[r2SCAN+rVV10] yttrium-doped Al0.75Sc0.25N, hexagonal BN-like polymorph with planarity enforced, 16.7% cation-site doping, pinned to the wurtzite polymorph's (0001) surface mesh, biaxial in-plane strain of -2%, cation disorder from a single Al28Sc12Y8N48 SQS (remark: not checked against measurements): lattice constant a = 3.284 Å, lattice constant c = 4.714 Å
[DFT (LDA)] wurtzite-type AlN with indium substituted on 8.33% and lanthanum on 8.33% of the cation sites, zero stress, one Al40In4La4N48 special quasirandom structure (SQS) (remark: not checked against measurements): lattice constant a = 3.190 Å, lattice constant c = 5.105 Å
[DFT-PBEsol] Hf-substituted Al0.67Sc0.33N in the rocksalt structure (cation-site occupancy: 18.8% Hf, 6.25% compensating vacancies), zero stress, one Al20Sc16Hf9N48 special quasirandom structure (SQS) (remark: not checked against measurements): lattice constant a = 4.327 Å
[DFT-PBEsol] BeAu2 (space group No. 139): lattice constant a = 2.899 Å, lattice constant c = 9.995 Å
[DFT-PBEsol] zincblende AlN containing substitutional Ca (4.17 at.%, cation basis) and O (4.17 at.%, anion basis), zero stress, one Al46Ca2N46O2 special quasirandom structure (SQS) (remark: not checked against measurements): lattice constant a = 4.406 Å
[DFT-PBEsol] Zn/Zr co-doped rocksalt AlN with 25% Zn and 25% Zr on the cation sites, zero stress, one Al24Zn12Zr12N48 special quasirandom structure (SQS) (remark: not checked against measurements): lattice constant a = 4.289 Å
[DFT-r2SCAN] B20 GaPd: lattice constant a = 4.904 Å [experiment: a = 4.89 Å (FeSi type)]
[DFT-r2SCAN] wurtzite Al0.75Sc0.25N with 8.33% B on the cation sublattice, zero stress, one Al32Sc12B4N48 special quasirandom structure (SQS) (remark: not checked against measurements): lattice constant a = 3.210 Å, lattice constant c = 4.969 Å
[DFT-PBEsol] wurtzite ZnO with 25% Cd on the cation sublattice, (0001) thin film under +1% biaxial strain, one quasirandom Zn36Cd12O48 supercell (remark: not checked against measurements): lattice constant a = 3.354 Å, lattice constant c = 5.263 Å
[DFT-PBEsol] rutile-phase TiO2 doped substitutionally with 1 Al in place of Ti and interstitially with 1 H per 8 formula units, lowest-energy config. found, (110) film strained to match MoO2, s.g. P1, ideal rutile axes a ≤ b (remark: not checked against measurements): lattice constant a = 4.691 Å, lattice constant b = 4.798 Å, lattice constant c = 2.773 Å, volume per formula unit = 31.20 Å³, largest deviation of a cell angle from 90° = 1.6 degrees
[DFT-PBEsol] gadolinium-doped AlN, hexagonal BN-like polymorph with planarity enforced, 33.3% cation-site doping, pinned to the wurtzite polymorph's (0001) surface mesh, biaxial in-plane strain of +2%, cation disorder from a single Al32Gd16N48 SQS (remark: not checked against measurements): lattice constant a = 3.421 Å, lattice constant c = 4.823 Å
[DFT (LDA)] perovskite BaZrO3 with 6 Ca for Ba in 8 formula units, one quasi-random cell, stress-free, space group P42mc, pseudocubic axes a ≤ b ≤ c (remark: not checked against measurements): lattice constant a = 4.007 Å, lattice constant b = 4.015 Å, lattice constant c = 4.015 Å, volume per formula unit = 64.59 Å³
[r2SCAN+rVV10] scandium-doped GaN, hexagonal BN-like polymorph with planarity enforced, 16.7% cation-site doping, pinned to the wurtzite polymorph's (0001) surface mesh, biaxial in-plane strain of -1%, cation disorder from a single Ga40Sc8N48 SQS (remark: not checked against measurements): lattice constant a = 3.203 Å, lattice constant c = 5.069 Å
[r2SCAN+rVV10] Mg/Ti co-doped zinc-blende AlN (16.7% Mg and 16.7% Ti, as fractions of cation sites), zero stress, one Al32Mg8Ti8N48 special quasirandom structure (SQS) (remark: not checked against measurements): lattice constant a = 4.454 Å
[r2SCAN+rVV10] polar orthorhombic (Pca21) HfO2 with Si on 6.25% of the cation sites and uncompensated vacancies on 1.56% of the O sites, stress-free, one quasi-random Hf30Si2O63 cell (remark: not checked against measurements): lattice constant a = 5.250 Å, lattice constant b = 4.984 Å, lattice constant c = 5.000 Å
[DFT-r2SCAN] wz-AlN containing Mg and Zr at overall cation-site fractions of 25% and 25%, with the dopants arranged in unbroken columns along [0001], σ = 0, Al24Mg12Zr12N48 supercell (remark: not checked against measurements): lattice constant a = 3.333 Å, lattice constant c = 5.004 Å
[DFT-r2SCAN] PbSr (space group No. 63), c < a < b setting: lattice constant a = 5.110 Å, lattice constant b = 12.249 Å, lattice constant c = 4.670 Å [experiment: a = 5.018, b = 12.23, c = 4.648 Å (diffraction, on the paper's own axes)]
[DFT-PBEsol] polar orthorhombic (Pca21) HfO2 with Ca on 3.12% of the cation sites and compensating vacancies on 1.56% of the O sites, (111) film at -2% biaxial strain, one quasi-random Hf31CaO63 cell (remark: not checked against measurements): lattice constant a = 5.187 Å, lattice constant b = 4.989 Å, lattice constant c = 5.031 Å
[DFT-r2SCAN] Hf0.5Zr0.5O2 (polar orthorhombic, Pca2_1) co-doped with La on 3.12% and Gd on 3.12% of cation sites, with charge-compensating vacancies on 1.56% of the O sublattice, zero stress, one Hf15Zr15LaGdO63 special quasirandom structure (SQS) (remark: not checked against measurements): lattice constant a = 5.287 Å, lattice constant b = 5.071 Å, lattice constant c = 5.114 Å
[DFT-PBEsol] Ge-doped polar orthorhombic Hf0.5Zr0.5O2 (Pca2₁) with Ge on 6.25% of cation sites, (001) thin film under -2% biaxial strain, one quasirandom Hf15Zr15Ge2O64 supercell (remark: not checked against measurements): lattice constant a = 5.162 Å, lattice constant b = 4.914 Å, lattice constant c = 5.110 Å
[DFT-PBEsol] wurtzite ZnO with Mg on 50% of the cation sites, with the dopants filling adjacent basal planes in turn, stress-free, Zn24Mg24O48 cell (remark: not checked against measurements): lattice constant a = 3.261 Å, lattice constant c = 5.137 Å
[r2SCAN+rVV10] layered hexagonal (held flat) GaN with compensating vacancies on 4.17% of the cation sites and compensating vacancies on 4.17% of the N sites, σ = 0, Ga46N46 supercell: lattice constant a = 3.310 Å, lattice constant c = 4.689 Å
[DFT-HSE06] o-Hf0.25Zr0.75O2 (Pca2₁, polar), zero stress, one Zr24Hf8O64 special quasirandom structure (SQS): lattice constant a = 5.262 Å, lattice constant b = 5.051 Å, lattice constant c = 5.078 Å
[DFT-r2SCAN] YAg (space group Pm-3m): lattice constant a = 3.626 Å [experiment: a = 3.619 Å (300 K)]